DFT results

| Compound | Symmetry | Functional | Result | experiment |
|---|---|---|---|---|
| Na3Fe2SbO6 | C2/m, No. 12 | r²SCAN+U | gap slope with pressure 27.4 meV/GPa; theoretical gap slope with log volume -2.86 eV; theoretical least direct gap slope with log volume -2.87 eV; log moment slope with log volume 0.03; hydrostatic bulk modulus 105 GPa | - |
| α-alane (AlH3) | - | DFT (r2SCAN) | gap slope with pressure 219 meV/GPa; theoretical gap slope with log volume -7.58 eV; theoretical least direct gap slope with log volume -6.89 eV; hydrostatic bulk modulus 34.6 GPa | bulk modulus 40 GPa |
| Rb2WBr6 | C2/m, No. 12 | r²SCAN+U+rVV10 | gap slope with pressure -70.2 meV/GPa; theoretical gap slope with log volume 1.25 eV; theoretical least direct gap slope with log volume 0.84 eV; log moment slope with log volume 0.07; hydrostatic bulk modulus 17.8 GPa | - |
| LiTlO2 | I41/amd | DFT (r2SCAN) | gap slope with pressure 9.7 meV/GPa; theoretical gap slope with log volume -0.81 eV; theoretical least direct gap slope with log volume -1.81 eV; hydrostatic bulk modulus 83.3 GPa | - |
| half-Heusler LiGaSi | - | DFT (r2SCAN) | gap slope with pressure -21.0 meV/GPa; theoretical gap slope with log volume 1.39 eV; hydrostatic bulk modulus 66.3 GPa | - |
| BiMg2VO6 | Cmcm, No. 63 | DFT (r2SCAN) | gap slope with pressure -4.2 meV/GPa; theoretical gap slope with log volume 0.35 eV; theoretical least direct gap slope with log volume 0.29 eV; hydrostatic bulk modulus 82.9 GPa | - |
| HgAsP | R3m, No. 160 | r²SCAN+rVV10 | gap slope with pressure -270 meV/GPa; theoretical gap slope with log volume 6.63 eV; theoretical least direct gap slope with log volume 1.73 eV; hydrostatic bulk modulus 24.6 GPa | - |
| KLiThS3 | Cmcm, No. 63 | r²SCAN+rVV10 | gap slope with pressure -81.6 meV/GPa; theoretical gap slope with log volume 2.34 eV; theoretical least direct gap slope with log volume 2.08 eV; hydrostatic bulk modulus 28.7 GPa | - |
| CaZrIrO6 | P-31c, No. 163 | DFT (r2SCAN) | gap slope with pressure -10.1 meV/GPa; theoretical gap slope with log volume 0.93 eV; theoretical least direct gap slope with log volume 0.89 eV; log moment slope with log volume 0.12; hydrostatic bulk modulus 92.7 GPa | - |
| RbNa2AsS4 | I-42m, No. 121 | r²SCAN+rVV10 | gap slope with pressure -44.7 meV/GPa; theoretical gap slope with log volume 1.09 eV; theoretical least direct gap slope with log volume 1.09 eV; hydrostatic bulk modulus 24.4 GPa | - |
| BaCu(SO4)2 | P-1 | DFT (r2SCAN) | gap slope with pressure -50.9 meV/GPa; theoretical gap slope with log volume 2.61 eV; theoretical least direct gap slope with log volume 2.60 eV; log moment slope with log volume 0.04; hydrostatic bulk modulus 51.2 GPa | - |
| argyrodite-type Ag8TiS6 | - | DFT (r2SCAN) | gap slope with pressure -13.9 meV/GPa; theoretical gap slope with log volume 0.71 eV; theoretical least direct gap slope with log volume 1.12 eV; hydrostatic bulk modulus 51.4 GPa | - |
| diaspore (AlO(OH)) | Pnma | DFT (r2SCAN) | gap slope with pressure 85.3 meV/GPa; theoretical gap slope with log volume -12.9 eV; theoretical least direct gap slope with log volume -12.9 eV; hydrostatic bulk modulus 151 GPa | bulk modulus 145.3 GPa (ultrasonics by Haussühl) |
| Rb4CdBr6 | R-3c | r²SCAN+rVV10 | gap slope with pressure 68.9 meV/GPa; theoretical gap slope with log volume -1.16 eV; theoretical least direct gap slope with log volume -1.18 eV; hydrostatic bulk modulus 16.8 GPa | - |
| C4H2CsN3O4 | P21/c | r²SCAN+rVV10 | gap slope with pressure -36.2 meV/GPa; theoretical gap slope with log volume 0.70 eV; theoretical least direct gap slope with log volume 0.46 eV; hydrostatic bulk modulus 19.3 GPa | - |
| Sr4IrO6 | R-3c, No. 167 | DFT (r2SCAN) | gap slope with pressure -11.2 meV/GPa; theoretical gap slope with log volume 1.19 eV; theoretical least direct gap slope with log volume 0.99 eV; log moment slope with log volume 0.05; hydrostatic bulk modulus 105 GPa | - |